First-principles data

Task: estimate the PET-OMat-S+D3(BJ) (machine-learned potential) result for rhombohedral ordered AlP₀.₂₅As₀.₇₅ [R3m].
Answer: volume 22.1 Å³/atom

Q: What does GGA-PBEsol give for zinc-blende gallium nitride (+2.4% biaxial strain parallel to (001))?
A: The volume is 11.6 Å³/atom.
When unstrained GaN (P63mc) is measured, the volume is 11.52 Å³/atom (diffraction).